Calculated properties

r2SCAN+U predicts that the gadolinium manganese oxide GdMnO4 in P4/nmm, #129 has a calculated density of 6.66 g cm⁻³, an energy relative to the most stable decomposition products of 277 meV per atom and a N(EF) of 0.19 per eV per atom.
Measurements on CdS (F-43m) find a volume of 24.81 Å³/atom (diffraction). DFT (PBE) gives cadmium sulfide in R3m, #160 a mean atomic volume of 22.7 A^3/atom.
HSEsol predicts that RbLaHf2O6 in R3 has a net magnetization of 0.00 μB per atom.
r2SCAN+U gives the strontium iron titanium oxide Sr2FeTiO6 in P4/mmm, #123 a largest site-resolved magnetic moment of 3.72 μ_B, a saturation magnetization of 0.40 T and an energy of the lowest non-ferromagnetic order relative to the ferromagnetic state of 16 meV per magnetic atom.